C14H18Br4GeN2 (C2/m): theory against experiment

Volume. Calculations give 11.15 Å³/atom with r2SCAN+rVV10. Experiment gives 11.66 Å³/atom (173 K, diffraction).